DFT results

Experiment gives unstrained BaCl2 (Pnma) a density of 3.89 g/cm³ (298 K). Experiment gives unstrained BaCl2 (hexagonal, P-62m) a = 8.113, c = 4.675 Å. Calculations on barium dichloride in P-62m (-2% uniaxial strain parallel to [0001]) with GGA-PBEsol yield a lattice constant a of 8.066 Å, a lattice constant c of 4.510 Å, a density of 4.082 g/cm³, a mean distance to the nearest neighbour of 3.131 Å, a shortest distance from Ba to its first shell of neighbours of 3.038 Å and a longest distance from Ba to its first shell of neighbours of 3.322 Å. With GGA-PBE, we obtain for Ge5Mn3Y2 in Ibam a lattice constant a of 9.742 Å, a lattice constant b of 12.39 Å and a lattice constant c of 5.636 Å. Measurements on Ca2CoSi2O7 (P-421m) find a = 7.826, c = 5.015 Å (diffraction). With PBE+U, we obtain for Ca2CoSi2O7 in P-421m a lattice constant a of 7.898 Å and a lattice constant c of 5.064 Å. Calculations on Al2CuTi3 in P2/m (-1% (001) biaxial strain) with GGA-PBE yield a lattice constant a of 4.779 Å, a lattice constant b of 2.832 Å, a lattice constant c of 6.831 Å, a density of 4.690 g/cm³, a mean distance to the nearest neighbour of 2.728 Å and a shortest distance from Ti to its first shell of neighbours of 2.744 Å. With PBE+D3(BJ), we obtain for GaInSeTe in R3m (-1.5% (0001) biaxial strain) a lattice constant a of 3.999 Å, a lattice constant c of 25.11 Å, a density of 5.603 g/cm³, a mean distance to the nearest neighbour of 2.637 Å, a shortest distance from Se to its first shell of neighbours of 2.656 Å and a longest distance from Se to its first shell of neighbours of 2.656 Å. Calculations on Al8CoCu3 in C2 (+0.5% (001) biaxial strain) with GGA-PBEsol yield a lattice constant a of 7.604 Å, a lattice constant b of 6.000 Å, a lattice constant c of 7.678 Å, a density of 4.527 g/cm³, a mean distance to the nearest neighbour of 2.451 Å and a shortest distance from Al to its first shell of neighbours of 2.454 Å. With GGA-PBEsol, we obtain for CsInCl4 in P42/nmc (-0.75% biaxial strain in the (001) plane) a lattice constant a of 7.133 Å, a lattice constant c of 8.774 Å, a density of 2.898 g/cm³, a mean distance to the nearest neighbour of 2.562 Å, a shortest distance from Cs to its first shell of neighbours of 3.551 Å and a longest distance from Cs to its first shell of neighbours of 3.551 Å. With LDA, we obtain for AsRu2S in Pmm2 a lattice constant a of 2.853 Å, a lattice constant b of 3.514 Å, a lattice constant c of 5.831 Å, a density of 8.778 g/cm³, a mean distance to the nearest neighbour of 2.374 Å and a shortest distance from Ru to its first shell of neighbours of 2.296 Å.